{"formula": "SnS2 (tin disulfide)", "case": "nanosheet", "xc": "PBEsol", "cell parameter a [Å]": 3.641, "mean NN distance [Å]": 2.568, "separation of the outermost nuclei along the surface normal [Å]": 2.949, "shortest Sn nearest-neighbour distance [Å]": 2.568, "maximum distance from Sn to its first-shell neighbors [Å]": 2.568}
{"formula": "Hf3ZrN4", "sg": "#12", "case": "uniaxial strain ε = -2% along [001]", "xc": "PBEsol", "cell parameter a [Å]": 10.63, "cell parameter along the b axis [Å]": 3.198, "unit-cell edge length c [Å]": 5.410, "density ρ [g/cc]": 12.49, "mean NN distance [Å]": 2.228, "shortest Hf nearest-neighbour distance [Å]": 2.216}
{"formula": "NiCO3", "sg": "R-3c", "case": "-0.5% biaxial strain in the (0001) plane", "xc": "r2SCAN", "cell parameter a [Å]": 4.574, "unit-cell edge length c [Å]": 14.69, "density ρ [g/cc]": 4.443, "mean NN distance [Å]": 1.443, "shortest C nearest-neighbour distance [Å]": 1.289, "maximum distance from C to its first-shell neighbors [Å]": 1.289, "observed": "unstrained NiCO3 (calcite type, R-3c): a = 4.598, c = 14.723 Å (299 K, X-ray diffraction); unstrained NiCO3 (rhombohedral, R-3c): density = 4.389 g/cm³"}
{"formula": "Sb4GaVO10", "sg": "#8", "xc": "PBE", "cell parameter a [Å]": 5.424, "cell parameter along the b axis [Å]": 16.41, "unit-cell edge length c [Å]": 5.555, "density ρ [g/cc]": 5.157, "mean NN distance [Å]": 1.900, "conventional-cell β [°]": 90.03}
{"formula": "FeSe (iron selenide)", "sg": "#67", "case": "under biaxial strain of +2.4% in the (001) plane", "xc": "rev-vdW-DF2", "cell parameter a [Å]": 5.208, "cell parameter along the b axis [Å]": 5.304, "unit-cell edge length c [Å]": 5.444, "density ρ [g/cc]": 5.955, "mean NN distance [Å]": 2.338, "shortest Se nearest-neighbour distance [Å]": 2.338, "observed": "FeSe (Cmme): a = 5.309, b = 5.331, c = 5.487 Å (50 K, neutron powder diffraction, on the paper's own axes); unstrained FeSe (P4/nmm): density = 6.7 g/cm³ (300 K)"}
{"formula": "Mg3Co3B4O12", "sg": "R3", "xc": "PBE+U", "cell parameter a [Å]": 8.231, "unit-cell edge length c [Å]": 12.37}
{"formula": "α-zirconium monosilicide", "sg": "#62", "case": "under biaxial strain of -2.4% in the (001) plane", "xc": "PBEsol", "cell parameter a [Å]": 6.782, "cell parameter along the b axis [Å]": 3.684, "unit-cell edge length c [Å]": 5.346, "density ρ [g/cc]": 5.933, "mean NN distance [Å]": 2.544, "shortest Si nearest-neighbour distance [Å]": 2.420, "observed": "ZrSi (Pnma): a = 6.993, b = 3.784, c = 5.3 Å (powder, Debye-Scherrer XRD, on the paper's own axes); unstrained ZrSi (FeB type, Pnma): density = 5.66 g/cm³"}
{"formula": "CdHgS2", "sg": "#156", "case": "ordering with P3m1 symmetry, 33% of pairs unlike", "xc": "PBEsol", "cell parameter a [Å]": 4.146, "unit-cell edge length c [Å]": 20.24, "density ρ [g/cc]": 6.234, "mean NN distance [Å]": 2.532}
{"formula": "LuCoNi4Pb", "sg": "#62", "xc": "PBE", "cell parameter a [Å]": 8.025, "cell parameter along the b axis [Å]": 4.872, "unit-cell edge length c [Å]": 10.38}
{"formula": "GeSi2O6", "sg": "#21", "case": "uniaxial strain ε = +1% along [001]", "xc": "r2SCAN", "cell parameter a [Å]": 5.101, "cell parameter along the b axis [Å]": 8.980, "unit-cell edge length c [Å]": 5.714, "density ρ [g/cc]": 2.852, "mean NN distance [Å]": 1.623, "shortest Ge nearest-neighbour distance [Å]": 1.728}
{"formula": "Ga5AlN6", "sg": "Cm", "case": "-3.6% uniaxial strain along [010]", "xc": "PBE", "cell parameter a [Å]": 11.88, "cell parameter along the b axis [Å]": 3.088, "unit-cell edge length c [Å]": 7.673, "density ρ [g/cc]": 5.610, "mean NN distance [Å]": 1.931, "shortest N nearest-neighbour distance [Å]": 1.899}
{"formula": "In3GaTe2Se2", "sg": "#22", "case": "uniaxial strain ε = +1% along [001]", "xc": "r2SCAN", "cell parameter a [Å]": 7.013, "cell parameter along the b axis [Å]": 11.56, "unit-cell edge length c [Å]": 11.90, "density ρ [g/cc]": 5.692, "mean NN distance [Å]": 2.888, "shortest In nearest-neighbour distance [Å]": 2.626}